Computed values

[BLYP] Zr3W2 (I4/mmm), under uniaxial strain of +1.6% in the [001] direction, other dimensions fixed: density of states within about 0.2 eV of the Fermi level = 1.471 states/eV per atom
[r2SCAN] MnNi5 (P-62m), (0001) biaxial strain, ε = -1.5%: density of states within about 0.2 eV of the Fermi level = 0.950 states/eV per atom, spin polarisation near the Fermi level = -68.36 %, largest spin moment on one atom = 3.541 μB
[vdW-DF2] MgTiCdGa (Pmmm), -1.5% biaxial strain parallel to (010), zero out-of-plane strain: density of states within about 0.2 eV of the Fermi level = 0.562 states/eV per atom, mean Fermi velocity = 3.794 10⁵ m/s, energy relative to the unstrained cell = 4.806 meV/atom, mean in-plane stress, positive in tension = -2.460 GPa
[SCAN+rVV10] Co3Pt2Ni3 (R-3m): density of states within about 0.2 eV of the Fermi level = 0.784 states/eV per atom, spin polarisation near the Fermi level = -63.44 %, largest spin moment on one atom = 2.119 μB
[r2SCAN] L10 NiFe: density of states within about 0.2 eV of the Fermi level = 0.552 states/eV per atom, mean Fermi velocity = 5.738 10⁵ m/s, spin polarisation near the Fermi level = -55.65 %, largest spin moment on one atom = 3.033 μB [experiment: NiFe (alloy, Fm-3m): ordered moment = 2.6 μB (for Fe, neutron diffuse scattering)]
[TM] Ta2MoS4Se2 (P-6m2), (0001) biaxial strain, ε = -3%: density of states within about 0.2 eV of the Fermi level = 0.548 states/eV per atom
[PBEsol] Cd3N (P-6m2): density of states within about 0.2 eV of the Fermi level = 0.545 states/eV per atom, mean Fermi velocity = 4.801 10⁵ m/s
[optPBE-vdW] YbLa2O4I (P4/mmm): density of states within about 0.2 eV of the Fermi level = 0.689 states/eV per atom
[PBEsol] La2Mg5Zn3 (C2): density of states within about 0.2 eV of the Fermi level = 0.801 states/eV per atom
[optB88-vdW] SnMoS4 (P2/m): density of states within about 0.2 eV of the Fermi level = 0.388 states/eV per atom
[HSE06] TiCuPtAl (F-43m): density of states within about 0.2 eV of the Fermi level = 0.172 states/eV per atom, mean Fermi velocity = 2.688 10⁵ m/s
[mBEEF] Ti2Zn3Al3 (Pmmm): density of states within about 0.2 eV of the Fermi level = 0.360 states/eV per atom